Simulation summary

With r2SCAN, we obtain for NaLaGe2Se4 in #8 an electron band mass of 0.43 mₑ. Calculations on ScMo2AlC2 MAX phase with r2SCAN yield a formation enthalpy of -0.43 eV/atom. Calculations on La2SiI in #194 with phonons alone in r2SCAN, at 300 K yield an electron MFP at 300 K from r²SCAN of 6.4 nm. With PBEsol, we obtain for Na2CaSiO4 in #7 a maximum thickness-shear electromechanical coupling coefficient k² of 22.1 %, a highest e31,f of a substrate-clamped film of 0.85 C/m² and a (e31,f²/ε)_max of 11.1 GPa. With Boltzmann equation in PET-MAD, on a structure that the potential relaxed and DFT didn't, we obtain for Li2MgHfF8 in #82 (temperature: 300) an off-diagonal fraction κ_OD/κ_L at 300 K (phonon Boltzmann transport, MLFF) of 36 %, a four-phonon scattering fraction for heat-carrying phonons at 300 K (BTE, MLIP) of 11 % and a cutoff MFP giving half of the total lattice thermal conductivity at 300 K by the BTE with a machine-learned force field of 4.1 nm. Calculations on KMgAs in P4/nmm with r2SCAN+rVV10 yield a density of 2.91 g cm⁻³, an E_compound − E_competing phases of -125 meV atom⁻¹ and an energy of cohesion of 2.79 eV/atom. Calculations on BiThTe in P4/nmm with r2SCAN, from the optical spectrum yield a free-carrier plasma energy of 4.35 eV. With r2SCAN, we obtain for Pb2OF2 in #137 a density of 8.08 g cm⁻³, an E_compound − E_competing phases of -12 meV atom⁻¹ and an energy of cohesion of 4.09 eV/atom. When it is measured, the density is 8.16 g/cm³ (single crystal, measured density). With r2SCAN, we obtain for SrTiN2 in #129 (remark: or more) a largest principal value of the conduction-band effective mass tensor of 50 mₑ. Calculations on CsTlO2 in C2/c with r2SCAN yield a mean atomic volume of 23.6 Å^3/atom. With r2SCAN, we obtain for delta-YH2 in Fm-3m a lowest principal value of ρ_e-ph at 300 K from the r2SCAN functional of 15.97 μΩ cm, a resistivity anisotropy ρ_max/ρ_min (r2SCAN) of 1, an electron-phonon resistivity at 77 K in the Ziman approximation of 2.08 μΩ cm, a r2SCAN relative temperature coefficient of the electron-phonon resistivity, d(ln ρ)/dT, at 300 K of 0.41 % per K, a Drude momentum relaxation time at T = 300 K calculated with r²SCAN of 13.6 fs and an unscreened plasma frequency ω_p from the r²SCAN functional of 4.75 eV. In the lab, YH2 (Fm-3m) shows a plasma energy of 4.45 eV (film, ellipsometry). Calculations on CdBe(SCN)4 in C2 with DD-r2SCANH with spin-orbit coupling yield an offset of the lowest direct gap above the band gap computed with DD-r²SCANH of 0.10 eV. Calculations on SrHgTi2O6 in #26 with r2SCAN yield a mean atomic volume of 11.9 Å^3/atom. With r2SCAN, we obtain for RbTiO2(OH) in #6 a theoretical smallest direct gap of 3.89 eV. With r2SCAN+rVV10, we obtain for Li2Sn2Te3 in R-3m a theoretical E_g of 0.81 eV. With r2SCAN+rVV10, we obtain for Co2B in #140 a mean atomic volume of 8.5 Å^3/atom. As measured, Co2B (I4/mcm) has a volume of 8.85 Å³/atom (diffraction).